Q: What does r²SCAN+D3(BJ) give for 3R-Lu2CCl2 (uniaxial ε_[1-100] = +2%, ε⊥ = 0)?
A: The elastic strain energy is 3.635 meV atom⁻¹ and the uniaxial stress (+ tensile, − compressive) is 3.197 GPa.

Q: What does r2SCAN give for Mg4Ge3Se5Te2 in R3m?
A: The conduction-band effective mass is 0.26 m0.

Q: What does Stillinger-Weber (force field) give for Hg4SSe2Te in C2?
A: The bulk elastic modulus is 52 GPa.

Q: What does r2SCAN give for Cu2ZnGaTe4 in Ama2, #40?
A: The ΔEf is -0.32 eV/atom.

Task: estimate the TM result for TiZnCd2 in P4/mmm, #123.
Answer: average DOS within approximately ±0.2 eV of the Fermi level 0.876 states/eV per atom and average vF 3.345 10⁵ m/s

Task: estimate the EAM (force field) result for MoNiAg2Al6 in Amm2 (remark: doubtful: it relaxed to a cell whose proportions differ from the given one's by over 8%).
Answer: volume per atom 16.8 Å³/atom

Q: What does r2SCAN give for Sc4Pt3Zn in P4/mmm, #123?
A: The volume per atom is 17.9 Å³/atom.

Task: estimate the r2SCAN result for Cu3Au-type PtCu3 ((110) biaxial strain, ε = +2%) (remark: doubtful).
Answer: average vF 5.738 10⁵ m/s

Q: What does EAM (force field) give for Ta8Ni3Pt in I4_122, #98?
A: The bulk elastic modulus is 167 GPa.

Task: estimate the rSCAN result for Ta2MoOs in Fm-3m, #225.
Answer: volume per atom 16.2 Å³/atom

Q: What does PET-OMat-S (machine-learned potential) give for Au5Ni4 in C2/m, #12?
A: The volume per atom is 14.8 Å³/atom.

Task: estimate the r²SCAN+SOC result for ScZr4TiSn4 in P4/m, #83.
Answer: average DOS within approximately ±0.2 eV of the Fermi level 0.887 states/eV per atom

Task: estimate the rMS-RPBEl result for Ag2InSn in P2_1/m, #11.
Answer: computed band-gap energy 0.00 eV

Q: What does r2SCAN give for Ti2NbNi3Cu3Al3 in Imm2, #44 (pressure: 20 GPa)?
A: The longest Ti–neighbour distance in the first coordination sphere is 2.483 Å and the (V − V0)/V0 is -9.074 %.

Task: estimate the mBJ result for SrZrTeO6 in P312 (remark: doubtful).
Answer: mh* (harmonic average over directions) 7.180 m0

Q: What does r²SCAN+D3(BJ) give for CH4P2Te in P2_12_12, #18 (pressure: 0.5 GPa)?
A: The volume per atom is 16.4 Å³/atom.

Task: estimate the HSE06 result for D022 ZrAl3 in I4/mmm, #139.
Answer: volume per atom 17.5 Å³/atom

Q: What does MGGAC give for RhAg2Cu2Al5 in Cm, #8?
A: The average DOS within approximately ±0.2 eV of the Fermi level is 0.262 states/eV per atom.

Q: What does r2SCAN give for Ta5Mo in Cmmm, #65 (pressure: 8 GPa)?
A: The a-axis lattice constant is 4.594 Å, the b is 13.80 Å, the c-axis lattice parameter is 3.226 Å, the crystal density is 16.25 g cm⁻³, the average nearest-neighbor distance is 2.773 Å and the minimum first-shell coordination distance d_min of Mo is 2.737 Å.

Q: What does rev-vdW-DF2 give for TaCoTe2 in P21/c?
A: The volume per atom is 22.3 Å³/atom.
Measurements on it find a volume of 22.21 Å³/atom (298 K, diffraction).

Task: estimate the HSE06 result for BaMg2Hg3O6 in C2/m.
Answer: computed band-gap energy 3.36 eV

Task: estimate the rMS-RPBEl result for a freestanding sheet of Sn2SeTe (in the unit cell of Ge2SeTe) (remark: doubtful).
Answer: WF 3.42 eV

Task: estimate the HSE06+D3 result for W2MoSe4Te2 in P3m1, #156 ((0001) biaxial strain, ε = +1.5%).
Answer: a-axis lattice constant 3.384 Å, c-axis lattice parameter 20.77 Å, crystal density 8.343 g cm⁻³, average nearest-neighbor distance 2.586 Å, minimum first-shell coordination distance d_min of Mo 2.679 Å and longest Mo–neighbour distance in the first coordination sphere 2.679 Å

Q: What does OFR2 give for MoRu2Ni in P4/mmm, #123 (uniaxial ε_[100] = +1.6%, ε⊥ = 0)?
A: The average DOS within approximately ±0.2 eV of the Fermi level is 0.688 states/eV per atom and the average vF is 4.451 10⁵ m/s.

Task: estimate the PBEsol result for KInAs in C2/m, #12.
Answer: volume per atom 30.5 Å³/atom

Task: estimate the PBEsol+D3(BJ) result for β-tetrathiafulvalene (C6H4S4) (pressure: 0.5 GPa).
Answer: computed smallest direct gap 1.514 eV

Q: What does PBEsol give for Ruddlesden-Popper Sr2TiO4 ([110]–[001] shear strain: +1.5%)?
A: The elastic strain energy is 0.662 meV atom⁻¹ and the shear stress is 1.057 GPa.

Task: estimate the EAM (force field) result for Pt5Ag in P4/mmm, #123 ((100) biaxial strain, ε = +1.6%).
Answer: elastic strain energy 6.288 meV atom⁻¹ and mean in-plane stress (negative in compression) 3.994 GPa

Q: What does HSE06 give for body-centered cubic Nb ((110) biaxial strain, ε = +0.8%)?
A: The volume per atom is 17.9 Å³/atom.
Experimentally, unstrained Nb (Im-3m) has a volume of 18.56 Å³/atom (diffraction).

Q: What does PBEsol+DMFT give for Co4CuSe8 in F-43m, #216 (uniaxial strain ∥ [001]: -1.2%)?
A: The computed band-gap energy is 0.00 eV.

Q: What does SevenNet-0 (machine-learned potential) give for Ni2AgCu6Sn3 in Imm2 (at 20 GPa)?
A: The volume per atom is 13.0 Å³/atom.

Q: What does MACE-MPA-0 (machine-learned potential) give for ZrCo3Al2 in P4/mmm?
A: The elastic tensor component C44 is 78.07 GPa, the VRH Poisson's ratio is 0.297, the longitudinal acoustic velocity (polycrystalline average) is 6.276 km/s, the aggregate shear-wave velocity VS is 3.370 km/s and the Debye temperature (elastic) is 474.8 K.